First-principles data

Task: estimate the PBEsol result for InGaAsP (No. 31).
Answer: bulk modulus B0 68 GPa

Task: estimate the SevenNet-l3i5 (machine-learned potential) result for RuCoNi (No. 107).
Answer: bulk modulus B0 241 GPa

Q: What does PBEsol give for ZnHgS2 (No. 115)?
A: The bulk modulus B0 is 70 GPa.

Q: What does MACE-MPA-0 (machine-learned potential) give for CaC6 (No. 221)?
A: The bulk modulus B0 is 271 GPa.
Experimentally, CaC6 (rhombohedral, R-3m) has a bulk modulus of 119 GPa (300 K, synchrotron x-ray diffraction in diamond-anvil cell).

Task: estimate the PBEsol result for PbCaH4 (Pmn21).
Answer: bulk modulus B0 40 GPa

Q: What does PBEsol give for β-HgS (F-43m)?
A: The bulk modulus B0 is 60 GPa.
As measured, HgS (cinnabar, P3121) has a bulk modulus of 19.4 GPa (diamond-anvil powder XRD).

Task: estimate the PBE result for cubic KMnF3 (remark: not the ground state).
Answer: bulk modulus B0 63 GPa
Experiment gives it a bulk modulus of 64.89 GPa (cubic perovskite, 298 K, adiabatic, from single-crystal elastic constants, ultrasonic pulse).

Q: What does PET-MAD-S 1.6 (machine-learned potential) give for Nb4CN3 (No. 31)?
A: The bulk modulus B0 is 267 GPa.

Q: What does PBE+D3(BJ) give for SnGeSSe3 (No. 156)?
A: The bulk modulus B0 is 37 GPa.

Q: What does PET-OMat-S+D3(BJ) (machine-learned potential) give for ScSb3SeTe5 (No. 6)?
A: The bulk modulus B0 is 34 GPa.

Q: What does PBE give for GaP (P63mc) (on the lattice of InP)?
A: The bulk modulus B0 is 19 GPa.
Experiment gives unstrained GaP (zincblende, F-43m) a bulk modulus of 88 GPa.

Q: What does rev-vdW-DF2 give for Ga2TeSe (P3m1)?
A: The bulk modulus B0 is 27 GPa.

Q: What does PBEsol give for Hg2STe (No. 160)?
A: The bulk modulus B0 is 48 GPa.

Task: estimate the PET-OMAD-S (machine-learned potential) result for HfSF2 (No. 123).
Answer: bulk modulus B0 100 GPa

Q: What does PET-OMat-S (machine-learned potential) give for Zn2SeTe (No. 156)?
A: The bulk modulus B0 is 47 GPa.

Q: What does SevenNet-0 (machine-learned potential) give for Rb2AuCuO4 (No. 38)?
A: The bulk modulus B0 is 30 GPa.